{"compound": "trigonal HfO6Zr2", "space_group": "P-3m1", "method": "optB86b-vdW", "calculated bandgap energy [eV]": 3.39}
{"compound": "zinc-blende CdS", "space_group": "F-43m", "measured": "band gap = 2.42 eV (sphalerite, 298 K)", "method": "GGA-PBE", "calculated bandgap energy [eV]": 1.14}
{"compound": "trigonal AlGaInN3", "space_group": "P3m1", "method": "PBE0", "calculated bandgap energy [eV]": 2.61}
{"compound": "orthorhombic ordered CsSnCl1.5Br1.5", "space_group": "Pmm2", "measured": "CsSnCl1.5Br1.5 (alloy, Pm-3m): band gap = 2.26 eV (diffuse reflectance)", "method": "MS2", "calculated bandgap energy [eV]": 0.99}